CuAl2-type Sn2Fe, (001) plane strained biaxially by -2.4%, remaining dimensions unchanged by PBEsol => computed Eg 0.00 eV
PbSn3Ru2 (space group Fmm2) by PBEsol => elastic Debye temperature θD 296.8 K
Ag2Rb5KBr4 (space group C2/m), -0.75% uniaxial strain parallel to [100] by PBEsol => volume 40.8 Å^3/atom
Ni3Rh2 (space group Immm), under biaxial strain of +0.75% in the (001) plane by PBEsol => computed Eg 0.00 eV
ZrK2Cl4Br2 (space group I4/m) by r²SCAN => computed direct band gap 3.710 eV
demicheleite-(I) (BiSI) (space group Pnma) by r2SCAN+D3(BJ) => volume 31.1 Å^3/atom [experimental value: volume 29.62 Å³/atom (diffraction)]
GaP (space group Pa-3), constrained to the GaAs lattice by r²SCAN => computed Eg 0.27 eV [experimental value: unstrained GaP (F-43m): band gap 2.26 eV (approximate)]
GaCuY (space group C2/m), constrained to the YAgGa lattice by r²SCAN => electronic density of states near the Fermi level (within about 0.2 eV) 0.470 states/eV per atom, Hill-averaged shear modulus GH 37.37 GPa, E_VRH 90.35 GPa, Hill-averaged Poisson ratio 0.209, longitudinal sound velocity vl (polycrystalline) 4.166 km s⁻¹, transverse sound velocity vt of the polycrystalline aggregate 2.527 km s⁻¹
In5Ni2Zr (space group I4/mmm) by r²SCAN => electronic density of states near the Fermi level (within about 0.2 eV) 0.360 states/eV per atom
CsIBr (space group Cm), Cm-ordered, unlike-pair fraction 25% by r²SCAN => volume 52.9 Å^3/atom
TaHf2Se6 (space group R-3), under biaxial strain of +0.8% in the (0001) plane by r2SCAN+D3(BJ) => electronic density of states near the Fermi level (within about 0.2 eV) 0.426 states/eV per atom, E_strain 1.426 meV per atom, average in-plane stress (tensile positive) 1.218 GPa
LiPd3La4 (space group Pmm2) by PET-OMAD-S (machine-learned potential) => volume 25.2 Å^3/atom
ordered Al0.5Ga0.5 (space group R-3m), under biaxial strain of -1% in the (0001) plane by r²SCAN (remark: doubtful: the k-mesh, or the interpolation on it, may be too coarse) => c-axis lattice parameter 13.44 Å, mass density 4.918 g/cm³, average distance from each atom to its closest neighbor 2.797 Å, shortest Ga nearest-neighbour distance 2.797 Å, strain perpendicular to the (0001) plane 0.590 %
AgNiCo3Nb (space group Cm), Cm-ordered, unlike-pair fraction 42% by MACE-MPA-0 (machine-learned potential) => bulk modulus 200 GPa
TaSnTiS6 (space group R3), (0001) plane strained biaxially by +1.6%, remaining dimensions unchanged by optB88-vdW => electronic density of states near the Fermi level (within about 0.2 eV) 0.212 states/eV per atom
MgAgP (space group P4/nmm) by r²SCAN => mass density 5.114 g/cm³, average distance from each atom to its closest neighbor 2.617 Å, lattice parameter along the a axis 3.959 Å, c-axis lattice parameter 6.759 Å, Ag-site bond length averaged over the 12 nearest neighbours 2.859 Å